DFT results

1. CoPtCu in I4mm, No. 107: r2SCAN net spin moment 0.75 Bohr magnetons per atom
2. ordered Ga$_{1.5}$Al$_{0.5}$O$_{3}$ in Cm, No. 8, pressurized to 6 GPa: SevenNet-l3i5 (machine-learned potential) V/N 10.2 Å³/atom
3. ScBa$_{2}$TaO$_{6}$ in P4/mmm, No. 123, P4/mmm ordering, 33% unlike pairs: MACE-MPA-0 (machine-learned potential) ΔE relative to the Pmm2 configuration 0.736 meV/atom
4. ordered W$_{0.25}$Mo$_{0.75}$S$_{2}$ in Pmm2, No. 25: r2SCAN+rVV10 E$_{f}$ -1.04 eV/atom
5. NbMoS$_{4}$, freestanding sheet, uniaxial ΔL/L$_{0}$ = -0.75% along the in-plane direction orthogonal to a shortest lattice vector: GFN1-xTB (tight binding) density of states within about 0.2 eV of the Fermi energy 0.823 states/eV per atom, strain energy E$_{s}$ 0.318 meV/atom, uniaxial stress (tension positive) -0.517 N/m
6. Ta$_{2}$W$_{3}$CN$_{4}$ in P3m1, No. 156: PBEsol density of states within about 0.2 eV of the Fermi energy 0.415 states/eV per atom
7. ordered Ga$_{0.2}$Al$_{0.8}$P in R3m, No. 160, +1% (0001) biaxial strain: PBEsol lattice parameter along the a axis 3.903 Å, length of lattice vector c 47.06 Å, calculated density 2.668 g/cm³, average nearest-neighbor distance 2.368 Å, shortest bond length from Al to its first coordination sphere 2.366 Å, longest Al bond length in the first coordination shell 2.382 Å
8. α-germanium(II) sulfide, +2.4% (100) biaxial strain: rev-vdW-DF2 hole effective mass (harmonic mean over directions) 0.528 m_e, strain energy E$_{s}$ 6.676 meV/atom, mean biaxial stress (tension positive) 2.110 GPa; vs experiment: unstrained GeS (orthorhombic layered, Pnma): hole mass = 2.44 m_e (along c, 77 K, ARPES)
9. Cu$_{2}$ScAlO$_{4}$ in P-3m1, No. 164: MACE-MPA-0 (machine-learned potential) E$_{f}$ -2.29 eV/atom
10. SrCoNO$_{2}$ in P4/mmm, No. 123: PBEsol density of states within about 0.2 eV of the Fermi energy 0.718 states/eV per atom, DOS spin polarization near E$_{F}$ -37.16 %, maximum site-projected spin moment 0.360 μ_B
11. ordered HfSSe$_{0.5}$Te$_{0.5}$ in P3m1, No. 156, +2.4% (0001) biaxial strain: rev-vdW-DF2 (remark: doubtful) density of states within about 0.2 eV of the Fermi energy 0.278 states/eV per atom
12. zircon-type ZrSiO$_{4}$, +1.5% (001) biaxial strain: PBEsol lattice strain perpendicular to the (001) planes -0.896 %
13. Ge4SSe2Te in Cm: rVV10 hole effective mass (harmonic mean over directions) 0.596 m_e, energy measured from that of the Pm ordering with an unlike-pair fraction of 44% 0.577 meV/atom
14. Mo$_{6}$GaAs in Pm-3, No. 200, +2% (001) biaxial strain, out-of-plane dimension fixed: PBE average nearest-neighbor distance 2.579 Å, shortest bond length from Mo to its first coordination sphere 2.479 Å, longest Mo bond length in the first coordination shell 3.089 Å
15. ordered Mg$_{0.5}$Zn$_{0.5}$O in R-3m, No. 166, +1.2% (0001) biaxial strain: HSE06@PBE theoretical band gap E$_{g}$ 4.36 eV; vs experiment: Mg0.5Zn0.5O (alloy): band gap = 4.5 eV (film, metastable solid solution)
16. ordered MoS$_{0.5}$Se$_{1.5}$, freestanding sheet, uniaxial ΔL/L$_{0}$ = +1% along the in-plane direction orthogonal to a shortest lattice vector: PBE+rVV10L (remark: doubtful) ionization potential 5.33 eV
17. ordered WSe$_{1.5}$S$_{0.5}$, freestanding sheet, ε$_{biax}$ = +1% in plane: HSE06 theoretical band gap E$_{g}$ 2.13 eV
18. ordered Ga$_{0.5}$Al$_{0.5}$Sb in Cm, No. 8: PBE+D3(BJ) density of states within about 0.2 eV of the Fermi energy 0.391 states/eV per atom, mean Fermi speed 9.172 10⁵ m/s
19. In6AlGaSe8 in Amm2, on the lattice of In6AlGaTe8: r2SCAN theoretical smallest direct gap 1.270 eV
20. wurtzite gallium monophosphide in P6$_{3}$mc, No. 186: PBE theoretical smallest direct gap 1.385 eV; vs experiment: GaP (P63mc): band gap = 2.19 eV (nanostructure, film, 10 K, photoluminescence excitation)
21. GeSi$_{2}$N$_{4}$ in P2$_{1}$/m, No. 11: LDA lattice parameter along the a axis 7.691 Å, b-axis lattice constant 2.946 Å, length of lattice vector c 7.722 Å, calculated density 4.036 g/cm³, average nearest-neighbor distance 1.737 Å, cell angle beta (conventional cell) 119.6 degrees
22. CeOSe in F-43m, No. 216: r2SCAN+D3(BJ) softest optical mode frequency at q = 0 (negative if unstable) 77.26 cm⁻¹
23. Hf2Zr2TiN5 in I4mm, +3.6% shear strain between [001] and [110]: PET-OMAD-S (machine-learned potential) strain energy E$_{s}$ 4.865 meV/atom, σ$_{shear}$ 3.822 GPa
24. gamma-phosphorus(V) nitride, pressurized to 2 GPa: PBEsol theoretical band gap E$_{g}$ 2.58 eV; vs experiment: P3N5 (amorphous): optical gap = 5.1 eV (film, approximate value)
25. Hf3Zr3N4 in C2/m, -3% uniaxial strain along [001]: PBE V/N 14.1 Å³/atom
26. HfO$_{2}$ (hafnium(IV) oxide) in C2/m, No. 12, +0.8% (100) biaxial strain: PET-OMAD-S (machine-learned potential) V/N 14.4 Å³/atom; vs experiment: unstrained HfO2 (P21/c): volume = 11.53 Å³/atom (diffraction)
27. ordered Y$_{3}$Sc$_{0.5}$In$_{0.5}$N$_{4}$ in R-3m, No. 166: r2SCAN hole effective mass (harmonic mean over directions) 0.701 m_e
28. ordered Al$_{0.2}$Ga$_{0.8}$P$_{0.2}$As$_{0.8}$ in Cm, No. 8: GFN1-xTB (tight binding) bulk elastic modulus 57 GPa
29. A7 elemental antimony, pressurized to 2 GPa: PBE ΔV/V$_{0}$ -5.126 %
30. Ag$_{2}$Cu$_{3}$NiSn$_{2}$ in Pm, No. 6: LDA E$_{f}$ 0.01 eV/atom
31. SnSe (stannous selenide) in P6$_{3}$/mmc, No. 194: LDA density of states within about 0.2 eV of the Fermi energy 0.181 states/eV per atom, mean Fermi speed 6.233 10⁵ m/s, modulus of rigidity (Hill average) 25.03 GPa, Hill Young's modulus E$_{H}$ 65.38 GPa, ν$_{VRH}$ 0.306, polycrystalline longitudinal elastic wave velocity v$_{l}$ 3.747 km s⁻¹; vs experiment: SnSe (α, Pnma): shear modulus = 16 GPa, Young's modulus = 39 GPa, Poisson's ratio = 0.22, longitudinal speed of sound = 2717 m/s
32. Zr$_{2}$N$_{2}$O in P2$_{1}$/m, No. 11, -3% (001) biaxial strain: PET-MAD-S 1.6 (machine-learned potential) (remark: without LO-TO splitting) top zone-centre optical mode 682 cm⁻¹